Simulation summary

Within DFT-r2SCAN, Mn2Co3Be20Al5 (I-4m2) is found to have an elastic shear modulus of 154.4 GPa and an elastic modulus (E) of 341 GPa.

Within DFT-r2SCAN, Ti2MoCr (C2/m) is found to have a cell volume per atom of 15.7 Å³/atom.

hexagonal barium sulfate (BaSO4) (P6_222) was studied in DFT-r2SCAN, where its cell volume per atom equals 19.5 Å³/atom. Experimentally, BaSO4 (Pnma) has a volume of 14.45 Å³/atom (diffraction).

Within DFT-r2SCAN, orthorhombic Pt3Ge7Ru4O21 (Cmc2_1) (treated as non-magnetic) is found to have a volumetric mass density of 8.58 g/cc, an E_coh of 4.93 eV atom⁻¹ and a density of states at the Fermi level of 0.111 per eV per atom.